Computed values

Na3Cu3SeS2 (space group Cmcm)
functional: HSE06
calculated band gap: 1.74 eV

FeGa3As4 (space group P-4m2)
functional: HSE06
calculated band gap: 1.43 eV

NaGaSe2 (space group I-42d)
functional: r2SCANh
calculated band gap: 2.97 eV

SrErAl3SiO3N4 (space group P63mc)
functional: HSE06
remark: 4f levels left out
calculated band gap: 3.56 eV

(NO)(B2F7) (space group P1)
functional: HSE06
calculated band gap: 4.86 eV

gamma-tantalum oxide nitride
functional: G0W0 with spin-orbit coupling
calculated band gap: 3.49 eV
experiment: band gap 2.03 eV (powder, optical)

ZrCl2 (zirconium(II) chloride) (space group P63/mmc)
functional: HSE06+D3
calculated band gap: 1.32 eV

Y2O2(O2) (space group C2/m)
functional: HSE06
calculated band gap: 5.74 eV

ordered Mg0.2Cd0.8Se (space group I-4)
functional: HSE06
calculated band gap: 1.94 eV

InAsTe2 (space group R-3m)
functional: HSEsol
calculated band gap: 0.00 eV

cubic trisodium bismuthide
functional: r2SCAN+rVV10
calculated band gap: 0.32 eV
experiment: Na3Bi (bilayer (two triple layers), (001) oriented, P63/mmc): band gap 0.41 eV (few layers, film, 2 layers, 5 K, scanning tunnelling spectroscopy)

Bi2GeTe4 (space group R-3m)
functional: HSE06
remark: without spin-orbit coupling
calculated band gap: 1.00 eV
experiment: band gap 0.2 eV

ilmenite-type zinc metatitanate
functional: HSE06
calculated band gap: 4.86 eV
experiment: band gap 3.1 eV

Ca2FeOsO6 (space group P21/m)
functional: r2SCAN+U
calculated band gap: 0.93 eV
experiment: Ca2FeOsO6 (P21/c): band gap 1.2 eV

ordered Rb0.5Na0.5AlBiSb3 (space group Pmn21)
functional: HSE06
calculated band gap: 0.71 eV

LiInSi (space group F-43m)
functional: HSE06
calculated band gap: 0.52 eV

CoNi3H8 (space group Pm-3m)
functional: r2SCAN
calculated band gap: 0.00 eV

Ag2HgZn2 (space group R-3m)
functional: r2SCAN+rVV10
calculated band gap: 0.00 eV

Y2Si2O7 (space group P21/m)
functional: DD-r2SCANH with spin-orbit coupling
calculated band gap: 8.83 eV

HfSnO4 (space group Pc)
functional: r2SCAN
calculated band gap: 3.66 eV

AlGeSe3 (space group R-3)
functional: r2SCAN+rVV10
calculated band gap: 1.73 eV

K2CaSiS4 (space group Pc)
functional: HSE06
calculated band gap: 4.12 eV

Na2S3 (disodium trisulfide) (space group Cmc21)
functional: DD-r2SCANH
calculated band gap: 2.76 eV

Ir2B (space group P42/mnm)
functional: HSE06
calculated band gap: 0.00 eV

Zr6TaN7 (space group R-3)
functional: r2SCAN
calculated band gap: 0.00 eV

KP3 (space group R3)
functional: HSE06
calculated band gap: 2.40 eV

Rb2Sn2O3 (space group I213)
functional: evGW0
calculated band gap: 3.04 eV

VBO4 (space group P2/c)
functional: r2SCAN+U
calculated band gap: 3.39 eV

LaPtTaO6 (space group P312)
functional: HSE06
calculated band gap: 3.90 eV

ordered MgSe0.5S0.5 (space group I-42d)
functional: HSE06
calculated band gap: 3.96 eV

ordered AgIn0.5Al0.5Te2 (space group P2221)
functional: r2SCAN
calculated band gap: 1.04 eV

TiSnO3 (space group R3m)
functional: r2SCAN+rVV10
calculated band gap: 1.80 eV
experiment: TiSnO3 (R-3): band gap 1.82 eV (powder, diffuse reflectance)